Formula  Symmetry  System  observed  Functional  Remark  Result
Cr₃P₆Sm₄  R-3m, No. 166  -  -  PBE  -  E_f -0.03 eV/atom
CO₂  P6₂22, No. 180  at 3 GPa  -  HSE06  -  calculated smallest valence-to-conduction band gap at the same k-point 8.749 eV
NiAs-type AsCr  -  -  AsCr (Pnma): volume = 15.57 Å³/atom (diffraction)  PBEsol  -  average volume per atom 15.4 Å³/atom
HCdOCl  P63mc  +1.2% uniaxial strain along [11-20]  -  PBE  -  calculated smallest valence-to-conduction band gap at the same k-point 2.446 eV
RuTe₂  Pa-3, No. 205  +1% biaxial strain in the (001) plane  unstrained RuTe2 (Pa-3): band gap = 0.39 eV (single crystal, optical absorption)  B3LYP  doubtful: the step to a band edge, which was taken from another method's bands, may not hold here  calculated band gap 1.34 eV
BrClCs₂I₄Sn  I4mm, No. 107  +3% biaxial strain in the (001) plane  -  PET-OMat-S+D3(BJ) (machine-learned potential)  -  energy difference ΔE with respect to the unstrained lattice 3.438 meV/atom; half-trace of the in-plane stress tensor (compression negative) 0.422 GPa
HfO₉Sr₃Ti₂  P4/mmm, No. 123  -  -  PBEsol  -  lattice parameter a 3.981 angstrom; lattice constant c 11.84 angstrom; mass per unit volume 6.026 g/cm³; nearest-neighbor distance averaged over all atoms 2.120 angstrom; shortest O–X distance (X in the first shell) 1.916 angstrom; distance from oxygen to the furthest atom in its first coordination sphere 2.075 angstrom
hexagonal close-packed Sn  -  -  Sn (β-Sn, I41/amd): highest zone-centre phonon = 126.6 cm⁻¹ (Γ5 mode, zero-pressure value of fit to pressure data, Raman spectroscopy)  PET-OMat-S (machine-learned potential)  without LO-TO splitting  top zone-centre optical mode 89 cm^-1